MgHg2S3 [Cc], +3.6% uniaxial strain along [010] by hybrid DFT (HSE06) => volume 25.0 Å³/atom
MoSTe [No. 160] by r²SCAN+rVV10 => volume 21.3 Å³/atom
ordered Mg0.25Zn0.75ZrRh [No. 107] by hybrid DFT (HSE06) => volume 16.7 Å³/atom
Ag2SiTe4Zn [No. 82] by hybrid DFT (HSE06) => volume 30.1 Å³/atom
ReB2 [R-3m], -0.8% biaxial strain in the (10-10) plane by DFT-PBEsol => volume 8.7 Å³/atom; vs experiment: unstrained ReB2 (P63/mmc): volume = 9.08 Å³/atom (diffraction)
ordered Al2Se1.5S1.5 [No. 8] by rVV10 => volume 21.9 Å³/atom
ordered VGe0.5Si1.5 [No. 38] by DFT-PBEsol => volume 12.9 Å³/atom
laitakarite (Bi4Se3), -3% uniaxial strain along [1-100] by MACE-MPA-0+D3(BJ) (machine-learned potential) => volume 29.9 Å³/atom; vs experiment: unstrained Bi4Se3 (R-3m): volume = 30.08 Å³/atom (diffraction)
AlAsO4 (aluminum arsenate) [No. 65] by DFT (LDA) => volume 8.9 Å³/atom; vs experiment: AlAsO4 (P3121): volume = 13.61 Å³/atom (173 K, diffraction)
K2LiSb [No. 216] by hybrid DFT (HSE06) => volume 30.6 Å³/atom
AsLiRuTi [No. 216] by optPBE-vdW => volume 13.9 Å³/atom
ordered Ta3Al0.5Ga0.5 [No. 200] by BEEF-vdW => volume 17.6 Å³/atom
Ba2O6RuSc [No. 225] by rMS-RPBEl (remark: not the ground state) => volume 13.9 Å³/atom
Ag4Ni [No. 69] by DFT (r2SCAN) => volume 15.8 Å³/atom
CGeSi2 [No. 115], at 10 GPa by PET-MAD-S 1.6 (machine-learned potential) => volume 13.9 Å³/atom
Cu4NbRh [No. 216] by hybrid DFT (HSE06) => volume 12.8 Å³/atom
LaPtSi [No. 109] by hybrid DFT (HSE06) => volume 22.1 Å³/atom
CsNaLiTaS4 [I-4], at 4 GPa by SCAN0 => volume 24.4 Å³/atom
Cu3Ni3Sn2 [No. 69], +1.5% biaxial strain in the (100) plane by DFT-PBEsol => volume 13.1 Å³/atom
ordered Cd0.5Zn0.5Te [No. 122] by DFT-PBEsol => volume 30.9 Å³/atom
Cu2FePd [No. 99], +1% uniaxial strain along [100] by DFT-PBEsol => volume 12.3 Å³/atom
4H-tin disulfide by r²SCAN+D3(BJ) => volume 23.0 Å³/atom
AsBeCs [No. 187] by DFT (r2SCAN) => volume 26.4 Å³/atom
Nb2Pd3Ta [No. 123] by SG4 => volume 15.8 Å³/atom
AlCl6La [No. 225] by hybrid DFT (HSE06) => volume 33.0 Å³/atom
AlAuHf [No. 216] by DFT (r2SCAN) => volume 20.2 Å³/atom
Ca2Cd3Se4Te [No. 8], +1.5% uniaxial strain along [100] by DFT-PBEsol => volume 24.8 Å³/atom
Hf3MgN [No. 221] by DFT-PBEsol => volume 17.3 Å³/atom
EuLaPd2Sb2 [No. 164] by PBEsol+U => volume 25.2 Å³/atom
C3Hf2Nb [No. 164], +0.8% uniaxial strain along [0001] by hybrid DFT (HSE06) => volume 12.0 Å³/atom
CdSSe5Zn5 [No. 8] by rev-vdW-DF2 => volume 23.9 Å³/atom
CaPZn [No. 12] by DFT (LDA) => volume 19.8 Å³/atom